DFT results

r2SCANh gives a neutral As-on-Sb antisite (site 3 of 4) in Ga8AsSb7 (Amm2) (32-atom cell) a calculated largest gap near E_F of 0.653 eV and a calculated E_LUMO − E_HOMO of 0.653 eV.
DFT (r2SCAN) gives In incorporated on the Mg sublattice (In_Mg) in MnMg2O3 (C2/m, #12) (substituted fraction x = 1/8) a calculated largest gap near E_F of 1.392 eV and a calculated E_LUMO − E_HOMO of 0.000 eV.
hybrid DFT (HSE06) gives Cs8SeCl5Br2 (Imma, #74) (middle pair) a calculated largest gap near E_F of 2.611 eV, a calculated E_LUMO − E_HOMO of 1.388 eV, a total magnetic moment per cell of 2 Bohr magnetons, a largest atomic spin magnetic moment of 0.866 Bohr magnetons and an E_int of the pair (< 0 for attraction) of 0.022 eV.
hybrid DFT (HSE06) gives AlIn5As6 (C2, #5) a calculated largest gap near E_F of 0.790 eV and a calculated E_LUMO − E_HOMO of 0.790 eV.
TPSS predicts that MgCa2PAs (Cmc21, #36) has a calculated largest gap near E_F of 1.409 eV and a calculated E_LUMO − E_HOMO of 1.409 eV.
HSE06+SOC predicts that a neutral missing Se atom (V_Se) (site 2 of 4) in CrPSe4 (P-1, #2) (cell size N_atoms = 36) has a calculated largest gap near E_F of 1.343 eV, a calculated E_LUMO − E_HOMO of 1.343 eV, a total magnetic moment per cell of 18.01 Bohr magnetons, a largest atomic spin magnetic moment of 3.260 Bohr magnetons and a max. abs. orbital moment on a single atom of 0.020 Bohr magnetons.
DFT-PBEsol gives In incorporated on the Tl sublattice (In_Tl) in Tl3CO3F (P63/m, #176) (substituted fraction x = 1/12) a calculated largest gap near E_F of 1.814 eV and a calculated E_LUMO − E_HOMO of 1.814 eV.
r2SCAN+D3(BJ) gives a neutral Se-on-S antisite defect (Se_S) (site 1 of 3) in SnHf2S3Se3 (P3m1, #156) (cell size N_atoms = 63) a calculated largest gap near E_F of 0.526 eV and a calculated E_LUMO − E_HOMO of 0.526 eV.
hybrid DFT (HSE06) predicts that Ti incorporated on the Gd sublattice (Ti_Gd) in M-type TaGdO4 (C2/c, #15) (substituted fraction x = 1/4) (remark: doubtful) has a calculated largest gap near E_F of 2.732 eV.
DFT (r2SCAN) gives Ge incorporated on the As sublattice (Ge_As) (6-fold site) in Zn4As2Se (Cmcm, #63) (substituted fraction x = 1/8) a calculated largest gap near E_F of 0.448 eV and a calculated E_LUMO − E_HOMO of 0.000 eV.
hybrid DFT (HSE06) gives Cl incorporated on the F sublattice (Cl_F) (next to 1 Bi and 1 Zn) in Bi2ZnF8 (C2/m, #12) (substituted fraction x = 1/32) a calculated largest gap near E_F of 5.882 eV and a calculated E_LUMO − E_HOMO of 5.882 eV.
hybrid DFT (HSE06) gives a neutral native F interstitial (F_i) in Mn2SrF6 (P-31m, #162) (cell size N_atoms = 27) a calculated largest gap near E_F of 4.198 eV, a total magnetic moment per cell of 29 Bohr magnetons and a largest atomic spin magnetic moment of 4.484 Bohr magnetons.
GW (G₀W₀@r2SCAN) gives Zr incorporated on the Hf sublattice (Zr_Hf) (site 1 of 3) in SnHf3O8 (P2, #3) (substituted fraction x = 1/6) a calculated largest gap near E_F of 5.700 eV and a calculated E_LUMO − E_HOMO of 5.700 eV.
HSE06+D3(BJ) gives Sb substituting for S (site 3 of 5) in Sn4PtS10 (P-3m1) (1 in 30) (remark: doubtful) a calculated largest gap near E_F of 0.628 eV, a total magnetic moment per cell of 0.000 Bohr magnetons and a largest atomic spin magnetic moment of 0.000 Bohr magnetons.
hybrid DFT (HSE06) predicts that Co2Rb5O4 (P-1, #2) (remark: doubtful) has a calculated largest gap near E_F of 2.292 eV.
hybrid DFT (HSE06) gives Pb incorporated on the Mg sublattice (Pb_Mg) in post-perovskite MgGeO3 (substituted fraction x = 1/6) a calculated largest gap near E_F of 2.580 eV and a calculated E_LUMO − E_HOMO of 2.580 eV. Measurements on undoped MgGeO3 (Pbca) find an optical gap of 5.68 eV (polycrystal, 295 K, diffuse reflectance).
revM06 gives a neutral H interstitial in In6ReO12 (R-3) (38-atom cell) (remark: doubtful) a calculated largest gap near E_F of 3.687 eV.
DFT (LDA) predicts that a two-dimensional (2D) nanosheet of SbTeCl has a calculated largest gap near E_F of 1.479 eV and a calculated E_LUMO − E_HOMO of 1.479 eV.
DSH gives 2H epsilon-GaSe a calculated largest gap near E_F of 2.269 eV and a calculated E_LUMO − E_HOMO of 2.269 eV. When it is measured, the band gap is 2.0 eV (300 K).
GW (G₀W₀@r2SCAN) predicts that KTeOF3 (P21) has a calculated largest gap near E_F of 7.363 eV and a calculated E_LUMO − E_HOMO of 7.363 eV.
DSH predicts that Ta2Cr2O11 (R-3m) has a calculated largest gap near E_F of 4.188 eV and a calculated E_LUMO − E_HOMO of 4.188 eV.
hybrid DFT (HSE06) gives Ba2H3I (P-3m1) a calculated largest gap near E_F of 3.171 eV and a calculated E_LUMO − E_HOMO of 3.171 eV.
hybrid DFT (HSE06) predicts that Na2CdGeSe4 (I-4) has a calculated largest gap near E_F of 2.526 eV and a calculated E_LUMO − E_HOMO of 2.526 eV.
hybrid DFT (HSE06) predicts that Ga incorporated on the C sublattice (Ga_C) in SnMgC2O6 (R-3, #148) (substituted fraction x = 1/14) (remark: doubtful: the cell isn't fully relaxed) has a calculated largest gap near E_F of 4.014 eV, a calculated E_LUMO − E_HOMO of 0.000 eV, a total magnetic moment per cell of 1 Bohr magnetons and a largest atomic spin magnetic moment of 0.074 Bohr magnetons.
SCAN+rVV10 gives La2TeH4 (R-3m, #166) a calculated largest gap near E_F of 2.214 eV and a calculated E_LUMO − E_HOMO of 2.214 eV.
r2SCAN+D3(BJ) gives As incorporated on the Te sublattice (As_Te) in NaRb5O2Te (P4/mmm, #123) (substituted fraction x = 1/4) a calculated largest gap near E_F of 0.463 eV and a calculated E_LUMO − E_HOMO of 0.463 eV.
hybrid DFT (HSE06) predicts that a neutral missing Cr atom (V_Cr) (site 1 of 2) in TaCr3Ag2S8 (P2/m, #10) (cell size N_atoms = 28) (remark: not the ground state; doubtful: the moment doesn't fit the electron count, so bands are partly filled on this k-mesh) has a calculated largest gap near E_F of 0.709 eV, a calculated E_LUMO − E_HOMO of 0.000 eV, a total magnetic moment per cell of 12.25 Bohr magnetons and a largest atomic spin magnetic moment of 3.048 Bohr magnetons.
hybrid DFT (HSE06) gives PdRb2F3Cl (Amm2, #38) (remark: doubtful) a calculated largest gap near E_F of 3.618 eV.
SCAN0 predicts that LiHFeAsO5 (P-1, #2) (remark: not the ground state) has a calculated largest gap near E_F of 4.796 eV, a calculated E_LUMO − E_HOMO of 4.796 eV and a largest atomic spin magnetic moment of 4.371 Bohr magnetons.
hybrid DFT (HSE06) predicts that AuKCl2 (P63/mmc, #194) has a calculated largest gap near E_F of 5.001 eV and a calculated E_LUMO − E_HOMO of 5.001 eV.
hybrid DFT (HSE06) gives a neutral Be-on-Si antisite defect (Be_Si) in orthorhombic BeSiN2 (Pna21, #33) (cell size N_atoms = 32) (remark: doubtful: the moment doesn't fit the electron count, so bands are partly filled on this k-mesh) a calculated largest gap near E_F of 4.837 eV, a calculated E_LUMO − E_HOMO of 0.000 eV, a total magnetic moment per cell of 0.501 Bohr magnetons and a largest atomic spin magnetic moment of 0.416 Bohr magnetons.
hybrid DFT (HSE06) gives Al incorporated on the In sublattice (Al_In) (site 3 of 8) in In8P3As5 (P3m1, #156) (substituted fraction x = 1/24) a calculated largest gap near E_F of 0.797 eV and a calculated E_LUMO − E_HOMO of 0.797 eV.